RPBE run on cubic antiperovskite Ca₃NSb, +0.8% uniaxial strain along [001] finished: volume = 24 Å3/atom; vs experimental value: unstrained Ca3NSb (Pm-3m): volume 22.87 Å³/atom (diffraction)
GFN1-xTB (tight binding) run on cubic Pb₄Se₃Te (Pm-3m, cubic) finished: volume = 27 Å3/atom
DFT-PBEsol run on face-centered cubic Pt, at 20 GPa finished: volume = 14 Å3/atom; vs experimental value: Pt (Fm-3m) at ambient pressure: volume 15.09 Å³/atom (diffraction)
DFT (LDA) run on cubic perovskite CsCaF3 (Pm-3m), at 4 GPa finished: volume = 16 Å3/atom
DFT (LDA) run on wurtzite TeZn finished: volume = 28 Å3/atom; vs experimental value: volume 27.59 Å³/atom (diffraction)
Stillinger-Weber (force field) run on trigonal CdHgS₂ (P3m1, trigonal), at 6 GPa finished: volume = 23 Å3/atom
PET-OMAD-S (machine-learned potential) run on TiCuAl2 (R3m) finished: volume = 15 Å3/atom
DFT (LDA) run on Ag (Fm-3m) finished: volume = 16 Å3/atom; vs experimental value: volume 17.05 Å³/atom (293 K, diffraction)
DFT-PBE run on CsCl-type AlIr, -0.5% biaxial strain in the (001) plane finished: volume = 14 Å3/atom
DFT-PBEsol run on GaAl2Sb2As (I-4m2) finished: volume = 27 Å3/atom
rev-vdW-DF2 run on antifluorite Na₂Te, -0.8% uniaxial strain along [110] finished: volume = 32 Å3/atom; vs experimental value: unstrained Na2Te (Fm-3m): volume 32.60 Å³/atom (diffraction)
DFT-PBE run on merenskyite (PdTe₂), -1.5% uniaxial strain along [11-20] finished: volume = 25 Å3/atom; vs experimental value: unstrained PdTe2 (P-3m1): volume 23.90 Å³/atom (113 K, diffraction)